Q: What does SCAN give for zinc-blende BP (F-43m)?
A: The V/N is 11.6 Å^3/atom.
Experimentally, it has a volume of 11.77 Å³/atom (diffraction).

Q: What does PET-OMat-S (machine-learned potential) give for NbWMo (Fmm2) (+2.4% (001) biaxial strain)?
A: The V/N is 17.1 Å^3/atom.

Q: What does GGA-PBE give for MoHfC2 (P-3m1)?
A: The V/N is 12.0 Å^3/atom.

Task: estimate the GGA-PBEsol result for FeNi (R-3m).
Answer: V/N 10.8 Å^3/atom
Experiment gives FeNi (P4/mmm) a volume of 11.49 Å³/atom (diffraction).

Q: What does PET-OMat-S (machine-learned potential) give for InGa2N3 (Cm) (-1.5% (001) biaxial strain)?
A: The V/N is 12.9 Å^3/atom.

Q: What does GGA-PBEsol give for L12 MnPt3?
A: The V/N is 14.5 Å^3/atom.
As measured, MnPt3 (Pm-3m) has a volume of 14.80 Å³/atom (diffraction).

Q: What does GGA-PBEsol give for Al5BN3P3 (Cm)?
A: The V/N is 13.8 Å^3/atom.

Q: What does GGA-PBEsol give for W4MoN5 (P-6m2) (+2% (0001) biaxial strain)?
A: The V/N is 10.3 Å^3/atom.